First-principles data

DFT-PBE run on (001)-oriented magnesium fluoride surface (space group Pa-3), 7.5 Å slab finished: ionization potential = 8.1 eV
DFT (LDA) run on MoSeTe (space group P3m1), nanosheet, thickness of 4 layers (remark: doubtful) finished: ionization potential = 5.6 eV
DFT-PBEsol run on (001)-oriented rutile titanium dioxide surface (space group P4_2/mnm), 5.8 Å slab finished: ionization potential = 6.8 eV; vs measured: ionisation energy = 7.36 eV (single crystal, (001) face, photoelectron spectroscopy)
DFT-HSE06 run on GeBiSbTe4, sheet (remark: doubtful) finished: ionization potential = 5.5 eV